Sn₃C₂Ge (No. 186), -2.25% (0001) biaxial strain by DFT-PBEsol → average DOS within approximately ±0.4 eV of the Fermi level 0.328 states/eV per atom, strain energy 9.077 meV per atom, average of the two in-plane principal stresses (tension taken as positive) -1.434 GPa
IrRh₂Al₃ (No. 12), -3.6% (001) biaxial strain by DFT-PBEsol (remark: doubtful) → strain energy 52.77 meV per atom
Sn₂SiGe₃ (No. 8), uniaxial strain ∥ [010]: +0.5% by DFT (LDA) → average DOS within approximately ±0.4 eV of the Fermi level 0.105 states/eV per atom
CrMnNi2As2 (P-62m), +1% biaxial strain in the (0001) plane by PET-OMat-S (machine-learned potential) → average volume per atom 13 A^3/atom
SnSi₄C₅ (No. 160) by PET-OMAD-S+D3(BJ) (machine-learned potential) → B0 199 GPa
LiNbO3 (C2/m), -0.5% uniaxial strain along [010] by r²SCAN+rVV10 (remark: doubtful) → directional harmonic mean hole mass ⟨1/mh*⟩⁻¹ 1.450 m_0
rutile germanium dioxide by vdW-DF-cx → average volume per atom 10 A^3/atom [observed: volume = 9.26 Å³/atom (diffraction)]
SiC₃ (No. 115), +1.5% (001) biaxial strain by GFN1-xTB (tight binding) → calculated VBM–CBM gap 2.2 eV
VPtS₂Se₂ (No. 10) by PBE+D3(BJ) → net magnetic moment μ 0.2 μ_B/atom
ceria (CeO₂) (No. 225) by DFT-PBEsol → average volume per atom 13 A^3/atom [observed: volume = 13.20 Å³/atom (diffraction)]
L12 FeCu₃ (No. 221) by EAM (force field) (remark: not the ground state) → Voigt–Reuss–Hill shear modulus 40.49 GPa, VRH Young's modulus 110.0 GPa, elastic modulus C11 152.1 GPa, elastic modulus C12 119.0 GPa, elastic modulus C44 72.64 GPa, Hill-averaged Poisson ratio 0.359
RuFe₄ (No. 69), strained +5.4% in shear between [001] and [100] by MACE-MPA-0 (machine-learned potential) → strain energy 15.39 meV per atom, stress in shear 7.290 GPa
barium titanate (No. 221), keeping the BaZrO₃ lattice by GLLB-SC (remark: doubtful) → directional harmonic mean hole mass ⟨1/mh*⟩⁻¹ 1.588 m_0
Cd₂SeTe (No. 156), under biaxial strain of +3% in the (0001) plane, other dimensions fixed by PBE0@PBE → calculated Eg (direct) 1.458 eV
In2Ga2AsBi3 (R3m) by PBE+D3(BJ) → Voigt–Reuss–Hill shear modulus 15.49 GPa, VRH Young's modulus 41.31 GPa, elastic modulus C11 62.85 GPa, elastic modulus C12 36.82 GPa, elastic modulus C13 23.61 GPa, elastic modulus C33 77.91 GPa
IrMoO₅ (No. 38), +0.8% (001) biaxial strain by DFT-PBEsol → average volume per atom 13 A^3/atom